Calculated properties

crystal, symmetry, functional, volume per atom [Å³/atom], measured
orthorhombic AlPd₂, Pnma, r²SCAN+D4, 14.2, -
tetragonal BaCuFTe, P4/nmm, rVV10, 23.5, -
Heusler AlHfPd₂, -, "MACE-MPA-0 (a learned potential that was trained on PBE), at its own relaxed structure and not DFT's", 16.6, -
orthorhombic AgCs₂F₄, Cmce, r2SCAN, 21.2, AgCs2F4 (I4/mmm): volume = 21.27 Å³/atom (diffraction)
Cs2SnP2Se6, P21/c, r²SCAN+D3, 33.1, "volume = 32.97 Å³/atom (293 K, diffraction)"
monoclinic As₂Zn, -, r2SCAN, 23.2, volume = 23.29 Å³/atom (diffraction)
CeS, Fm-3m, MS2, 24.0, volume = 24.11 Å³/atom (diffraction)
hexagonal PbSe₂Ta, P6̄m2, revPBE+D3, 23.4, volume = 23.96 Å³/atom (diffraction)